DFT results

compound & space group & system & theory & remark & result & measured \\
\hline
ordered SrSe$_{0.25}$Te$_{0.75}$ & Cmmm & - & DSH & - & calculated band gap 2.8 eV & - \\
RbMg$_4$Sb$_3$ & P4/mmm & +1% [001] uniaxial strain, lateral dimensions fixed & HSE06 hybrid DFT & - & calculated band gap 1.4 eV & - \\
Cs$_2$PtBi$_2$ & Cmcm & - & HSE06 hybrid DFT & - & calculated band gap 1.0 eV & - \\
In$_6$GaBi & P4/mmm & +3% equibiaxial strain in (100) & DFT (PBEsol) & - & atomic volume 26 Å^3/atom & - \\
MnCo3Pt2Ni2 & P-4m2 & at 12 GPa & r2SCAN meta-GGA & - & relative volume variation -4.976 % & - \\
W$_4$Ru$_2$CoCu & Amm2 & -1% uniaxial strain parallel to [001] & r2SCAN meta-GGA & - & atomic volume 14 Å^3/atom & - \\
Co$_2$InGe & Fm-3m & - & DFT-LDA & - & net magnetic moment μ 0.3 μ_B/atom & - \\
krypton (Kr) & Fm-3m & - & HSE06+D3 & - & atomic volume 55 Å^3/atom & - \\
Sc$_5$Co$_4$Si & P4/mmm & - & r2SCAN meta-GGA & - & atomic volume 16 Å^3/atom & - \\
Tl$_2$SCl$_4$Br$_2$ & I4/mmm & - & HSE06 hybrid DFT & - & calculated minimum direct band gap 2.871 eV; VRH shear modulus G 6.63 GPa; VRH Young's modulus 17.09 GPa; elastic tensor component C$_{11}$ 22.80 GPa; elastic tensor component C$_{12}$ 7.83 GPa; elastic tensor component C$_{13}$ 9.80 GPa & - \\
NbSn$_2$ & Fddd & - & DFT (PBEsol) & - & D(E) averaged from about 0.4 eV below to about 0.4 eV above E$_F$ 0.526 states/eV per atom & - \\
TaRu$_2$Al$_5$ & I4/mmm & - & HSE06 hybrid DFT & - & calculated band gap 0.0 eV & - \\
Cs$_3$RhF$_6$ & Fm-3m & - & TM & doubtful: it includes the strain energy of another functional's geometry & formation energy from the elements -2.5 eV atom⁻¹ & - \\
yttrium(III) phosphide (YP) & Fm-3m & - & DFT-LDA & - & D(E) averaged from about 0.2 eV below to about 0.2 eV above E$_F$ 0.118 states/eV per atom & - \\
CsGaTe$_2$ & Ama2 & +1.5% shear, axes [100] and [001] & HSE06 hybrid DFT & - & average nearest-neighbor distance 2.947 Å; distance from gallium to the closest atom in its first coordination shell 2.625 Å; distance from gallium to the furthest atom in its first coordination sphere 2.646 Å & - \\
LuZnPO & R-3m & +1.2% uniaxial strain parallel to [0001] & MACE-MPA-0 (machine-learned potential) & - & total energy per atom referenced to zero strain 1.154 meV atom⁻¹; tension-positive uniaxial stress 1.897 GPa & - \\
K$_4$TaNb$_3$N$_8$ & P-4 & - & HSE06 hybrid DFT & - & calculated band gap 3.2 eV & - \\
UNi2 & Cmcm & - & rVV10 & doubtful: it includes the strain energy of another functional's geometry & formation energy from the elements -0.2 eV atom⁻¹ & UNi2 (P63/mmc): formation enthalpy = -113.7 kJ/mol (295 K, solution calorimetry in liquid aluminium) \\
WTi$_2$S$_2$Se$_4$ & P3m1 & - & PBEsol+DMFT & - & calculated band gap 0.0 eV & - \\
Ti$_3$NiGe$_2$Si$_2$ & Pmm2 & - & MACE-MPA-0 (machine-learned potential) & - & formation energy from the elements -0.4 eV atom⁻¹ & - \\
C4H9PO4S & Pc & - & r2SCAN+D4 & - & calculated minimum direct band gap 4.451 eV & - \\
Mn$_2$CoNi$_9$ & P4/mmm & - & DFT (PBEsol) & - & D(E) averaged from about 0.4 eV below to about 0.4 eV above E$_F$ 1.146 states/eV per atom; DOS spin polarization near E$_F$ -28.27 %; maximum atom-resolved spin moment 3.210 μB & - \\
HgAt$_2$ & I-42d & - & r2SCAN meta-GGA & - & bulk modulus K 9 GPa & - \\
NaAg$_3$TiTe$_4$ & P-43m & - & HSE06 hybrid DFT & - & calculated band gap 1.9 eV & - \\
Pd2B & I4/mcm & on the lattice of Co2B & HSE06 hybrid DFT & - & calculated band gap 0.0 eV & - \\
Sr5N2SeS & Cm & - & HSE06 hybrid DFT & - & conduction-band effective mass 0.29 m_e & - \\
Ag2PbS3 & Cmc21 & - & SCAN & doubtful: the gap is so narrow that the bands may be crossed or inverted & calculated band gap 0.0 eV & - \\
Mg5CuIn & P4/mmm & - & HSE06 hybrid DFT & - & calculated band gap 0.0 eV & - \\
NaBe$_2$Zn$_2$P$_3$ & R-3m & R-3m ordered phase, 100% dissimilar pairs & DFT (PBEsol) & - & VRH shear modulus G 29.47 GPa; VRH Young's modulus 76.40 GPa; maximum zone-centre vibrational frequency of the computational cell 555.1 cm^-1; median optical transition energy 4.087 eV; energy measured from that of the R-3m ordering with an unlike-pair fraction of 67% -14.79 meV atom⁻¹; Hill-averaged Poisson ratio 0.296 & - \\
SrCaTi$_2$O$_6$ & I-42m & - & r2SCAN+rVV10 & doubtful & directionally averaged hole effective mass (harmonic mean) 1.756 m_e & - \\
ordered ScAs$_{0.5}$Sb$_{0.5}$ & R-3m & +1.5% equibiaxial strain in (10-10) & SCAN & - & D(E) averaged from about 0.2 eV below to about 0.2 eV above E$_F$ 0.166 states/eV per atom; mean carrier speed at the Fermi energy 6.482 10⁵ m/s & - \\
Ba2LaTaO6 & P21/c & -1.2% biaxial strain in the (010) plane & r2SCAN meta-GGA & - & atomic volume 16 Å^3/atom & - \\